According to SCAN, AlIn3P2Sb2 in Amm2, orthorhombic (remark: doubtful: the gap is so narrow that the bands may be inverted) has a hole mass (harmonic mean over directions) of 0.258 m_e.

According to HSEsol+SOC, Pt2CaAs in I-42d, tetragonal (on the lattice of BaPt2As) has a calculated band gap of 0.00 eV.

According to GFN1-xTB (tight binding), RuO2 in C2/m, monoclinic (+1% biaxial strain in the (001) plane) has an energy relative to the unstrained cell of 1.471 meV/atom and a mean in-plane stress, positive in tension of 1.962 GPa.

At the DFT-r2SCAN level, Cu2CoSiTe4 in I-42m (remark: not the ground state) shows a density of 5.785 g/cm³, a mean distance to the nearest neighbour of 2.557 Å, a lattice constant a of 5.937 Å, a lattice constant c of 11.80 Å and a mean distance from the Co site to its 4 nearest neighbours of 2.597 Å.

According to DFT (LDA), InSbSeTe2 in R3m, rhombohedral (at 8 GPa) has a volume of 24.8 Å³/atom.

At the TASK level, VSe in P63/mmc, hexagonal (-1% biaxial strain in the (0001) plane) (remark: not the ground state) shows a density of states within about 0.2 eV of the Fermi level of 0.255 states/eV per atom, a mean Fermi velocity of 1.692 10⁵ m/s, a spin polarisation near the Fermi level of 100 % and a largest spin moment on one atom of 2.786 μB.

According to DFT-HSE06, Au2Li2SeS in C2/m, monoclinic has a volume of 23.9 Å³/atom.

At the GLLB-SC level, Zr3Pb2O8 in C2/m, monoclinic (+1.5% biaxial strain in the (010) plane) shows a calculated smallest direct gap of 5.827 eV.

At the DFT-r2SCAN level, PbOsF6 in R-3m shows a lowest optical phonon at the zone centre (negative if imaginary) of -825.9 cm⁻¹.

According to DFT-r2SCAN, Al5Au4 in P-1, triclinic has a density of states within about 0.2 eV of the Fermi level of 0.250 states/eV per atom.

According to PBEsol+DMFT, VMo3Se3Te5 in P3m1, trigonal (at 1.5 GPa) has a largest lasting moment of a d shell in the paramagnet of 0.717 μB, a largest instantaneous moment of a d shell of 1.960 μB and a mass enhancement of the quasiparticles of 1.698.

According to HSE06+D3(BJ), coronene (C24H12) (at 1 GPa) has a volume of 8.9 Å³/atom. In experiments on C24H12 (P21/c) at ambient pressure, the volume is 9.85 Å³/atom (diffraction).

According to MS0, MnB4 in Pnnm, orthorhombic has a net moment of 0.13 μB/atom.

At the DFT-r2SCAN level, Sr4Ga2Ge2BiAs in Pm, monoclinic shows a density of states within about 0.2 eV of the Fermi level of 0.247 states/eV per atom.

According to DFT-HSE06, ordered inverse spinel TiZn2O4 has a calculated smallest direct gap of 4.215 eV. When TiZn2O4 (cubic inverse spinel, Fd-3m) is measured, the optical gap is 3.44 eV (direct Tauc plot, phase assigned within multiphase powder, diffuse reflectance Tauc plot).

At the DFT-r2SCAN level, Ag3Ti2 in I4/mmm, tetragonal (at 10 GPa) shows a calculated band gap of 0.00 eV.

According to DFT-PBEsol, ZrNb4B6 in Cmmm, orthorhombic (on the lattice of Nb4VB6) has a density of states within about 0.4 eV of the Fermi level of 0.193 states/eV per atom.

At the AM05 level, Li4CuBr5 in R3m (+2% uniaxial strain along [11-20]) shows a hole mass (harmonic mean over directions) of 1.363 m_e.

According to DFT-PBEsol, SnGeSe2 in R-3m, rhombohedral has a volume of 23.8 Å³/atom.

At the rev-vdW-DF2 level, W4SeTe7 in Pm, monoclinic (remark: doubtful) shows a hole mass (harmonic mean over directions) of 1.451 m_e.

At the SevenNet-l3i5 (machine-learned potential) level, thiospinel Ni2FeS4 shows an energy of formation of -0.39 eV/atom.

At the evGW@r2SCAN level, HgI in I4/mmm, tetragonal shows a calculated smallest direct gap of 3.497 eV.

At the DFT-r2SCAN level, Ta5Nb in P-3m1 (+0.75% uniaxial strain along [0001]) shows a density of states within about 0.2 eV of the Fermi level of 1.239 states/eV per atom, an energy relative to the unstrained cell of 0.676 meV/atom and a uniaxial stress, positive in tension of 1.520 GPa.

According to AM05, Pb3Ge2Sn in I-4m2 has an energy of formation of 0.24 eV/atom.